RbVN2 (space group Fd-3m) / PET-OMat-S+D3(BJ) (machine-learned potential) (remark: without LO-TO splitting) / highest-frequency Γ mode without LO–TO splitting: 1065 1/cm
HfPtAu7 (space group Imm2) / SevenNet-0 (machine-learned potential) (remark: without LO-TO splitting) / highest-frequency Γ mode without LO–TO splitting: 130 1/cm
AgHf2N3 (space group P-3m1) / DFT (LDA) (remark: without LO-TO splitting) / highest-frequency Γ mode without LO–TO splitting: 635 1/cm
Sc3PSe2 (space group C2/c) / MACE-MPA-0 (machine-learned potential) (remark: without LO-TO splitting) / highest-frequency Γ mode without LO–TO splitting: 324 1/cm
CsMg2Cd2As3 (space group P-4m2) / DFT (PBEsol) (remark: without LO-TO splitting) / highest-frequency Γ mode without LO–TO splitting: 265 1/cm
SrTlO6Br (space group P312) / DFT (PBEsol) (remark: without LO-TO splitting) / highest-frequency Γ mode without LO–TO splitting: 633 1/cm
FeSnAl (space group I4mm) / PET-OMat-S (machine-learned potential) (remark: without LO-TO splitting) / highest-frequency Γ mode without LO–TO splitting: 338 1/cm
MoCr4Mg (space group F-43m) / PET-OMat-S (machine-learned potential) (remark: without LO-TO splitting) / highest-frequency Γ mode without LO–TO splitting: 369 1/cm
ScMnSi (space group P4/nmm) / SevenNet-l3i5 (machine-learned potential) (remark: without LO-TO splitting) / highest-frequency Γ mode without LO–TO splitting: 359 1/cm
Zr2Ti2Au (space group Cmmm) / EAM (force field) (remark: doubtful: it relaxed to a cell whose proportions differ from the given one's by over 8%; without LO-TO splitting) / highest-frequency Γ mode without LO–TO splitting: 241 1/cm
ordered Ba0.25Sr0.5Ca0.25Te (space group P2/m) / MACE-MPA-0 (machine-learned potential) (remark: without LO-TO splitting) / highest-frequency Γ mode without LO–TO splitting: 156 1/cm
LiLuS2 (space group R-3m) / DFT (PBEsol) (remark: without LO-TO splitting) / highest-frequency Γ mode without LO–TO splitting: 291 1/cm
Fe3As (space group Pm-3m) / MACE-MPA-0 (machine-learned potential) (remark: without LO-TO splitting) / highest-frequency Γ mode without LO–TO splitting: 205 1/cm
C6H2Br2N2O (space group P212121) / rVV10 (remark: without LO-TO splitting) / highest-frequency Γ mode without LO–TO splitting: 3129 1/cm
LaMnOTe2 (space group C2/m) / PET-OMat-S (machine-learned potential) (remark: without LO-TO splitting) / highest-frequency Γ mode without LO–TO splitting: 375 1/cm
Ag5Li3 (space group P4/mmm) / PET-MAD-S 1.6 (machine-learned potential) (remark: without LO-TO splitting) / highest-frequency Γ mode without LO–TO splitting: 333 1/cm
ordered SnSe0.4Te0.6 (space group Immm) / PET-OMat-S (machine-learned potential) (remark: without LO-TO splitting) / highest-frequency Γ mode without LO–TO splitting: 130 1/cm
Fe2Ni12InGa (space group I4/mmm) / PET-OMat-S (machine-learned potential) (remark: without LO-TO splitting) / highest-frequency Γ mode without LO–TO splitting: 286 1/cm
LiSr2RuO6 (space group I4/m) / DFT (PBEsol) (remark: doubtful; without LO-TO splitting) / highest-frequency Γ mode without LO–TO splitting: 735 1/cm
BaSi4O9 (space group C2) / HISS (remark: without LO-TO splitting) / highest-frequency Γ mode without LO–TO splitting: 1065 1/cm
C11H7AuIN (space group P-1) / r2SCAN+D3(BJ) (remark: without LO-TO splitting) / highest-frequency Γ mode without LO–TO splitting: 3192 1/cm
LiGaTe2 (lithium gallium telluride) (space group I4/mcm) / vdW-DF-cx (remark: without LO-TO splitting) / highest-frequency Γ mode without LO–TO splitting: 239 1/cm [experiment: LiGaTe2 (I-42d): highest zone-centre phonon 340 cm⁻¹ (Raman and infrared spectra)]
ordered Ta1.5Nb0.5WRu (space group Pmm2) / MACE-MPA-0 (machine-learned potential) (remark: without LO-TO splitting) / highest-frequency Γ mode without LO–TO splitting: 224 1/cm
SrPt2GaAl (space group I-4m2) / MACE-MPA-0 (machine-learned potential) (remark: without LO-TO splitting) / highest-frequency Γ mode without LO–TO splitting: 241 1/cm
TaMnPd6 (space group P4/mmm) / PET-OMat-S (machine-learned potential) (remark: without LO-TO splitting) / highest-frequency Γ mode without LO–TO splitting: 206 1/cm
Zr6IrSb2 (space group P-62m) / MACE-MPA-0 (machine-learned potential) (remark: without LO-TO splitting) / highest-frequency Γ mode without LO–TO splitting: 204 1/cm
Mg4CdHgTe6 (space group P1) / MACE-MPA-0 (machine-learned potential) (remark: without LO-TO splitting) / highest-frequency Γ mode without LO–TO splitting: 238 1/cm
Ni2CuIn5 (space group Imm2) / DFT (PBEsol) (remark: without LO-TO splitting) / highest-frequency Γ mode without LO–TO splitting: 239 1/cm
LiVRuSi (space group F-43m) / DFT (PBEsol) (remark: without LO-TO splitting) / highest-frequency Γ mode without LO–TO splitting: 507 1/cm
TiIn7 (space group Fm-3m) / hybrid DFT (HSE06) (remark: without LO-TO splitting) / highest-frequency Γ mode without LO–TO splitting: 140 1/cm
Ba2AlO4 (space group I4/mmm) / hybrid DFT (HSE06) (remark: without LO-TO splitting) / highest-frequency Γ mode without LO–TO splitting: 497 1/cm
Fe5Pt6Ni (space group Cmmm) / PET-OMat-S (machine-learned potential) (remark: without LO-TO splitting) / highest-frequency Γ mode without LO–TO splitting: 250 1/cm